Calculated properties

| compound | space group | system | theory | remark | result | lab value |
|---|---|---|---|---|---|---|
| wurtzite InP | - | - | GGA-PBEsol | - | theoretical smallest valence-to-conduction band gap at the same k-point 0.439 eV | InP (P63mc): band gap 1.42 eV (nanostructure, 300 K, photoluminescence) |
| Bi3Sb3Se3Te5S | - | sheet | HSE | doubtful | EA 4.17 eV | - |
| HfTi2N3 | I4/mmm | - | GGA-PBEsol | - | a 3.058 Å; length of lattice vector c 12.98 Å; D$_{calc}$ 8.649 g/cm^3; nearest-neighbor distance averaged over all atoms 2.089 Å; minimum interatomic distance 2.053 Å | - |
| ordered LiAlSe0.5S1.5 | Pm, #6 | - | HSE | doubtful: it includes the strain energy of another functional's geometry | excess enthalpy over a mechanical mixture of R3m LiAlS$_2$ and R3m LiAlSe$_2$ -13.70 meV/atom | - |
| Sr$_2$ZrSnO$_6$ | C2/m | - | optB86b-vdW | - | average electron effective mass 0.51 m_e | - |
| Sb | - | (0001) surface slab, ≈15 Å thick, Sb → Bi substitution at the outermost Sb sites | HSEsol | doubtful: the step to a band edge, which was taken from another method's bands, may not hold here | theoretical electronic band gap 0.00 eV | - |
| δ-Pd2Al3 | P-3m1 | (0001) surface, 10.4 Å film | GGA-PBE | - | nearest-neighbor distance averaged over all atoms 2.552 Å; film thickness t from the outermost nuclear positions 8.622 Å; minimum interatomic distance 2.524 Å | - |
| Na3Li3Sb2 | P3m1 | - | HSE06@PBE | - | theoretical electronic band gap 1.51 eV | - |
| RbCl | Cmmm | Ba on the Rb site, 25% Ba-doped, under -1.2% (110) epitaxial strain | PBE+D3(BJ) | doubtful | total spin magnetic moment of the cell 0.468 μB; maximum site-projected spin moment 0.060 μB | - |
| ordered WS$_{0.5}$Se$_{1.5}$ | P3m1 | neutral vacant W site (next to 6 Se), 24-atom supercell, elemental reference states | PET-OMat-S+D3(BJ) (machine-learned potential) | - | E$_{form}$ 4.45 eV | - |
| Zr2HfSnTe8 | #10 | isolated sheet, 2 ML | PBE+D3(BJ) | - | nearest-neighbor distance averaged over all atoms 2.878 Å; vertical height h between the lowest and highest atoms 10.22 Å; average interlayer distance d 6.598 Å | - |
| Nb | - | (110) film, about 9 Å thick, with Ti for the outermost Nb | GGA-PBE | - | spin polarization near the Fermi level 10.58 %; maximum site-projected spin moment 0.697 μB | - |
| ordered Mg$_{0.5}$Zn$_{0.5}$S$_{0.5}$Se$_{0.5}$ | Cm | - | GGA-PBEsol | - | volume per atom 23.0 Å3/atom | - |
| rutile TiO$_2$ | - | (100) slab, 9.3 Å slab | GGA-PBE | - | ionization energy 7.67 eV | TiO2 (P42/mnm): ionisation energy 7.57 eV (single crystal, (001) face, UPS work function plus XPS valence-band edge) |
| ordered In$_{0.5}$Al$_{0.25}$Ga$_{0.25}$Sb | I$\bar{4}$ | - | PET-OMAD-S (machine-learned potential) | - | volume per atom 31.5 Å3/atom | - |
| V3S4 | P63/m | (0001) surface, 4.8 Å film | r²SCAN | - | N(E) within ~0.2 eV of E$_F$ 0.623 states/eV per atom | - |